How well do first-principles methods describe ThNCl (P4/nmm)?

Lattice constant c
- calculated, HSE06: 6.985 Å
- calculated, r2SCAN: 7.01 Å
- expt.: 6.895 Å
- expt.: 6.901 Å (X-ray diffraction)

Band gap
- calculated, LAK: 3.03 eV
- calculated, vdW-DF-cx: 2.29 eV
- calculated, DD-r2SCANH with spin-orbit coupling: 4.10 eV
- calculated, rev-vdW-DF2: 2.32 eV
- calculated, r2SCAN+SOC: 2.84 eV
- calculated, LDA+SOC: 2.35 eV
- calculated, HSE12+SOC: 4.06 eV
- calculated, HSE06: 3.62 eV
- calculated, HSE06+D3: 3.49 eV
- calculated, TASK: 3.38 eV
- calculated, PBEsol: 2.25 eV
- calculated, LDA (VWN): 2.36 eV
- calculated, LDA: 2.36 eV
- calculated, r2SCAN: 2.82 eV
- expt.: 3.79 eV (UV-vis diffuse reflectance)

Lattice constant a
- calculated, r2SCAN: 4.089 Å
- calculated, HSE06: 4.079 Å
- expt.: 4.097 Å (PbFCl type)